First-principles data

Calculations on trigonal BaSi2 with r2SCAN-L yield a volume of 25 Å³ per atom. Measurements on it find a volume of 25.20 Å³/atom (diffraction).